Computed values

V2TiO4 (P63mc)
functional: r2SCAN+U
cell volume per atom: 11 A^3/atom

Mo2ZrO7 (Pc)
functional: r2SCAN+rVV10
magnetic moment: 0.0 μB/atom

Th2BeSi (R3m), no spin
functional: r²SCAN
theoretical density: 8.69 g/cm^3
cohesive energy: 5.46 eV per atom
density of states at the Fermi level: 0.859 per eV per atom

Ga6RuMn (Cmmm)
functional: r²SCAN
modulus of rigidity: 67 GPa
E: 166 GPa

Ni6Sr5C4 (C2/m)
functional: r²SCAN
cell volume per atom: 18 A^3/atom

Nb5O7 (Pmm2)
functional: r²SCAN
tensile strain at maximum stress: 10 %
c-axis ideal tensile strength σ_ideal: 24.5 GPa

Os2Mn4O9 (P-3c1)
functional: r2SCAN+U
K0: 153 GPa

Pd5CoSi3(102) slab (Amm2)
functional: r²SCAN
E_surf: 1.4 J/m2

LaFe5P3 (Cmcm)
functional: r²SCAN
cell volume per atom: 14 A^3/atom

As2S3 (R3c), non-spin-polarized
functional: r2SCAN+rVV10
cell volume per atom: 26 A^3/atom
measured: As2S3 (P21/c): volume 23.38 Å³/atom (diffraction)

BiIn5Sb3As (R3m)
functional: r2SCAN+rVV10
cell volume per atom: 34 A^3/atom

Sc3Sr3Sb4 (C2/m)
functional: r²SCAN
theoretical density: 4.72 g/cm^3
energy above the convex hull of competing phases: 29 meV atom⁻¹
cohesive energy: 3.87 eV per atom
density of states at the Fermi level: 0.25 per eV per atom

AuTh4As3 (I4/mmm)
functional: HSE
calculated band gap Eg: 0.0 eV

Ge2S3 (Cmcm)
functional: r2SCAN+rVV10
theoretical density: 3.28 g/cm^3
cohesive energy: 3.82 eV per atom

B4 MgSe
functional: r2SCAN+rVV10
magnetic moment: 0.0 μB/atom

ZnNi6Co (Fm-3m)
functional: GGA-PBEsol
K0: 216 GPa

CuTa2Se5 (P21/m), no spin
functional: r2SCAN+rVV10
formation enthalpy: -0.8 eV per atom

TaIn2O5 (P1)
functional: r²SCAN
cell volume per atom: 14 A^3/atom

CdNa4O3(031) slab (Imm2)
functional: r2SCAN+rVV10
remark: may be polar
E_surf: 0.7 J/m2

GaCsO2 (I-42d)
functional: r2SCAN+rVV10
magnetic moment: 0.0 μB/atom

AlFe2Mn2B4(010) slab (Immm)
functional: r²SCAN
E_surf: 2.0 J/m2

MoYSe3 (Pnma)
functional: r2SCAN+rVV10
magnetic moment: 0.0 μB/atom

Rh2WO6 (P42/mnm), (100) surface
functional: r2SCAN+rVV10
workfunction: 6.0 eV

ZrB (Cmcm)
functional: r²SCAN
remark: the magnetic order is undecided
magnetic moment: 0.1 μB/atom